compound	symmetry	case	functional	mean atomic volume [Å³ per atom]	expt.
Zr2IrGa3	R-3m	-	DFT (PBEsol)	16.4	-
IrMgSc2	P4/mmm, #123	(110) biaxial strain, ε = +0.5%	r2SCAN meta-GGA	20.6	-
Au2Ga	Fm-3m, #225	-	AM05	18.3	Au2Ga (Cmc21): volume = 16.81 Å³/atom (diffraction)
Ag2CuIn2	C2/m, #12	-	DFT (PBEsol)	18.1	-